DFT results

We ran DFT (r2SCAN) on La3Pd4Si2 in C2/m and found that its lightness (L*) is 73, its a* is 4, its b* (CIELAB color) is 4 and its CIELAB chroma C* is 6.

We ran DFT (r2SCAN) on RhIrZnGe in F-43m and found that its incompressibility is 225 GPa.

When Mn2O2Se in I4/mmm is calculated with DFT (r2SCAN), the electric field gradient Vzz at Mn is 3.22 ×10²¹ V/m², the (Vxx − Vyy)/Vzz at the Mn site is 0.01, the magnitude of the Mn quadrupole coupling constant is 25.7 MHz, the position of the highest-frequency peak in the manganese NQR spectrum is 7.71 MHz, the electric field gradient Vzz at O is -4.62 ×10²¹ V/m² and the (Vxx − Vyy)/Vzz at the O site is 0.01.

We ran DFT (r2SCAN) on the 119Sn Mössbauer spectrum of Sr3Ir2Sn2 in Pbcm and found that its mean isomer shift δ with respect to CaSnO3 or SnO2 is 1.73 mm/s.

We ran DFT (r2SCAN) on K2SbO2(PO4) in Pnma and found that its average volume per atom is 15.3 Å³/atom. In the lab, K2SbO2(PO4) (Pnma) shows a volume of 15.32 Å³/atom (diffraction).

We ran DFT (r2SCAN) on MgZrAs2 in R-3m and found that its 4d-projected local density of states at the Fermi level per eV per zirconium atom is 0.30, its 4s-projected local density of states at the Fermi level per eV per arsenic atom is 0.002 and its 4p-projected local density of states at the Fermi level per eV per arsenic atom is 0.16.

When K3Sr2RhO6 in C2/m is calculated with DFT (r2SCAN), the energy separation to the next valence band of the same spin is 0.31 eV.

We ran DFT (r2SCAN) on Eu2Pd2In in C2/c and found that its incompressibility is 63 GPa.